Calculated properties

* orthorhombic perovskite SrHfO3 (Pnma): optB86b-vdW formation energy per atom -3.6 eV/atom; vs measured: formation enthalpy -1784 kJ/mol, or -3.697 eV/atom (298 K, Kubaschewski's thermochemical tables)
* LaNi (Cmcm): BLYP formation energy per atom -0.5 eV/atom; vs measured: formation enthalpy -49.6 kJ/mol (298 K, high temperature calorimetry)
* spinel CdCr2Se4 (Fd-3m): revTPSS formation energy per atom -0.6 eV/atom
* Fe2BP3O12 (P63/m): B3LYP formation energy per atom -2.3 eV/atom
* weissbergite (TlSbS2) (P-1): MS2 formation energy per atom -0.3 eV/atom
* alpha-Sr3(PO4)2 (R-3m): r2SCAN0 formation energy per atom -3.2 eV/atom; vs measured: formation enthalpy -985.4 kcal/mol, or -3.287 eV/atom (298 K)
* CsCl-type YMg: rev-vdW-DF2 formation energy per atom -0.1 eV/atom; vs measured: formation enthalpy -25.2 kJ/mol (powder)
* Cr2AlC MAX phase (P63/mmc): MS2 formation energy per atom -0.1 eV/atom
* K3B6O10Br (R3m): BEEF-vdW formation energy per atom -2.4 eV/atom
* MnIrSn (F-43m): LAK formation energy per atom -0.3 eV/atom
* LaAu (Pnma): BLYP formation energy per atom -1.0 eV/atom
* Li2In2SiS6 (Cc): DFT (LDA) formation energy per atom -0.9 eV/atom